Simulation summary

r²SCAN predicts that HfTiSnO6 (P42nm) (at 600 K) has a κ_ph of 4.1 W/(m K), a κ_L (isotopically pure) of 4.1 W/(m K), a lattice thermal conductivity at a grain size of 100 nm of 3.3 W/(m K), a thermal diffusivity due to phonons of 1.3 mm²/s, a constant-volume heat capacity of 3.27 MJ/(m³ K) and a heat-capacity-weighted mean anharmonic linewidth relative to frequency (%) of 5.2.

r²SCAN predicts that Sr2ZnTeO6 (C2/m) has a static dielectric constant ε_0 of 16.9. As measured, it has a static permittivity of 14.1 (powder).

r2SCAN with spin–orbit coupling predicts that n-type carriers in InPO4 (Pnma) has a thermopower S with 1e+18 carriers/cm³ at 600 K of -470 μV/K, a thermopower S with 1e+19 carriers/cm³ at 600 K of -275 μV/K and a thermopower S with 1e+20 carriers/cm³ at 600 K of -107 μV/K.

r2SCAN with spin–orbit coupling gives n-type carriers in LaY3B4O12 (R32) (remark: The electrons are so heavy that they may hop rather than move in bands, which the calculation assumes) a thermopower S with 1e+18 carriers/cm³ at 300 K of -753 μV/K, a thermopower S with 1e+19 carriers/cm³ at 300 K of -554 μV/K, a thermopower S with 1e+20 carriers/cm³ at 300 K of -356 μV/K and a thermopower S with 1e+21 carriers/cm³ at 300 K of -155 μV/K.